Simulation summary

formula	symmetry	system	theory	result	lab value
rock-salt HgS	Fm-3m	-	LDA	atomic volume 19.9 Å^3/atom	HgS (F-43m): volume = 25.05 Å³/atom (diffraction)
Ru3IrO8	C2/m	-0.75% biaxial strain in the (001) plane	BLYP	D(E) averaged from about 0.4 eV below to about 0.4 eV above EF 0.602 states/eV per atom; ΔE vs. the undeformed cell 1.143 meV/atom; mean in-plane normal stress in the tension-positive convention -2.171 GPa	-
hexagonal Sc-Ti-Nb compound ScTi6Nb	P-6m2	-	PBE	atomic volume 18.2 Å^3/atom	-
tetragonal ordered Zr0.5Ti0.5N	P4/mmm	-	SevenNet-0 (machine-learned potential)	enthalpy of formation -1.69 eV per atom	-